Computed values

Within PET-OMat-S (machine-learned potential), tetragonal SrCoSi₆ (space group P4/mmm) is found to have a volume of 17 Å³/atom.

monoclinic Pb₆SSe₃Te₂ (space group C2/m) was studied in r2SCAN meta-GGA, where its volume equals 31 Å³/atom.

Within DFT (PBEsol), tetragonal NiPt₅Fe₂ (space group I4/mmm) is found to have a volume of 14 Å³/atom.

Within vdW-DF3-opt2, orthorhombic SrO₂ (strontium peroxide) (space group Immm) (at 5 GPa) is found to have a volume of 14 Å³/atom. As measured, SrO2 (I4/mmm) at ambient pressure has a volume of 13.76 Å³/atom (diffraction).

BaPd2P4 (space group I4/mmm) was studied in WC, where its volume equals 20 Å³/atom.

hexagonal LiHfNO (space group P6̄m2) was studied in rMS-RPBEl, where its volume equals 12 Å³/atom.

Within PET-OMat-S (machine-learned potential), trigonal Pb₂CdS₂Se (space group P3̄m1) (at 1 GPa) is found to have a volume of 25 Å³/atom.

L10 PdCu (space group P4/mmm) was studied in N12, where its volume equals 13 Å³/atom. As measured, PdCu (Pm-3m) has a volume of 13.34 Å³/atom (diffraction).

Heusler ZrPd₂Al (+2% biaxial strain in the (001) plane) was studied in r2SCAN meta-GGA, where its volume equals 17 Å³/atom.

Within HSE06 hybrid DFT, CdMg3O4 (space group R-3m) is found to have a volume of 10 Å³/atom.

SnGeTi2O6 (space group Pm) was studied in r2SCAN+rVV10, where its volume equals 14 Å³/atom.

orthorhombic SrNbNO₂ (space group Ima2) was studied in HSE06 hybrid DFT, where its volume equals 13 Å³/atom.

Within HISS+SOC, orthorhombic LiGaSeS (space group I2₁2₁2₁) is found to have a volume of 21 Å³/atom.

Within HSE06 hybrid DFT, tetragonal SrTiSb (space group I4/mmm) (+1% biaxial strain in the (110) plane) is found to have a volume of 28 Å³/atom.

Within DFT (PBEsol), NaYAs2O7 (space group C2) is found to have a volume of 14 Å³/atom.

copper molybdate-III (-3% biaxial strain in the (010) plane) was studied in DFT (PBEsol) (remark: not the ground state; doubtful), where its volume equals 11 Å³/atom. In experiments on unstrained CuMoO4 (P-1), the volume is 11.13 Å³/atom (diffraction).

Within DFT (PBEsol), orthorhombic MnSe (manganese selenide) (space group Cmc2₁) is found to have a volume of 23 Å³/atom. Experiment gives MnSe (P63mc) a volume of 24.70 Å³/atom (diffraction).

Cd5S2Se3 (space group R3m) (-0.5% biaxial strain in the (0001) plane) was studied in vdW-DF2, where its volume equals 30 Å³/atom.

double perovskite Cs₂KAgF₆ was studied in HSE06 hybrid DFT, where its volume equals 20 Å³/atom. Measurements on it find a volume of 19.31 Å³/atom (diffraction).

Within mBEEF, LaPtAs (space group P63/mmc) is found to have a volume of 22 Å³/atom.

tetragonal Cd₄ZnSeTe₄ (space group I4̄m2) (-2.25% biaxial strain in the (001) plane) was studied in PET-MAD-S 1.6 (machine-learned potential), where its volume equals 32 Å³/atom.

trigonal Sr₂CaO₃ (space group P3̄m1) (-1% biaxial strain in the (0001) plane) was studied in rigid-ion Morse (force field), where its volume equals 16 Å³/atom.

hexagonal In₂GaAlO₆ (space group P6̄m2) (+2.4% biaxial strain in the (0001) plane) was studied in PET-OMAD-S (machine-learned potential), where its volume equals 12 Å³/atom.

Within DFT (PBEsol), tetragonal Sc₂CuAg₂ (space group I4/mmm) is found to have a volume of 18 Å³/atom.

Within DFT (PBEsol), tetragonal Li₂KI₃ (space group P4̄m2) (at 4 GPa) is found to have a volume of 28 Å³/atom.

cubic CaLaPdCu (space group F4̄3m) was studied in revTPSS, where its volume equals 23 Å³/atom.

trigonal CaCdO₂ (space group P3₁21) was studied in PBEsol0+SOC, where its volume equals 16 Å³/atom.

Within HISS, monoclinic Fr₂CuAgS₃O (space group Cm) is found to have a volume of 34 Å³/atom.

NiPt2 (space group I4/mmm) was studied in BEEF-vdW, where its volume equals 14 Å³/atom.

Within HSE06 hybrid DFT, tetragonal Ru₂Rh (space group I4/mmm) is found to have a volume of 13 Å³/atom.

CdZnSSe (space group P-6m2) was studied in r2SCAN+rVV10, where its volume equals 19 Å³/atom.

rhombohedral Sr₂FeAuO₆ (space group R3̄) was studied in HSE06 hybrid DFT (remark: not the ground state; doubtful), where its volume equals 12 Å³/atom.